Computed values

compound, symmetry, case, functional, theoretical band gap [eV], experimental value
Au4N3Br2Cl, C2, -, rev-vdW-DF2, 0.0, -
Pt, -, pressure: 12 GPa, SCAN, 0.0, "Pt (Fm-3m) at ambient pressure: band gap 0 eV (a metal, no gap)"